With HSE06, we obtain for Sb_{As} in In3P2As (space group Pmm2) (1 in 4) a calculated max. energy gap near EF of 0.830 eV and a calculated energy of the lowest unoccupied state relative to the highest occupied state of 0.830 eV.
Calculations on La2NiZnO6 (space group C2/m) with MS1 yield a calculated max. energy gap near EF of 1.143 eV and a calculated energy of the lowest unoccupied state relative to the highest occupied state of 1.143 eV.
With DD-r2SCANH, we obtain for neutral Sb_{Au} in Cs2AuSb (space group Cmcm) (32-atom cell) a calculated max. energy gap near EF of 1.431 eV and a calculated energy of the lowest unoccupied state relative to the highest occupied state of 1.431 eV.
Calculations on a neutral Li vacancy in Li2MnI5 (space group Cm) (32-atom cell) with HSEsol yield a calculated max. energy gap near EF of 1.803 eV, a total spin magnetic moment of the cell of 17 Bohr magnetons and a largest single-site spin moment (m_max) of 4.166 Bohr magnetons.
With HSE06, we obtain for Mg2Zn3S4Te (space group Cm) a calculated max. energy gap near EF of 1.153 eV and a calculated energy of the lowest unoccupied state relative to the highest occupied state of 1.153 eV.
With OFR2, we obtain for BaSnO3 (space group R-3) a calculated max. energy gap near EF of 2.943 eV and a calculated energy of the lowest unoccupied state relative to the highest occupied state of 2.943 eV. In experiments on BaSnO3 (cubic perovskite, Pm-3m), the band gap is 3.17 eV (single crystal, 5 K, optical absorption).
With evGW0@r2SCAN, we obtain for ordered Sc0.5Al0.5N (space group R3m) a calculated max. energy gap near EF of 3.932 eV and a calculated energy of the lowest unoccupied state relative to the highest occupied state of 3.932 eV.
Calculations on Bi_{Ca} in CaMg3O4 (space group Cmmm) (1 in 6) with DD-RSH-CAM yield a calculated max. energy gap near EF of 3.106 eV, a calculated energy of the lowest unoccupied state relative to the highest occupied state of 2.836 eV, a total spin magnetic moment of the cell of 1 Bohr magnetons and a largest single-site spin moment (m_max) of 0.182 Bohr magnetons.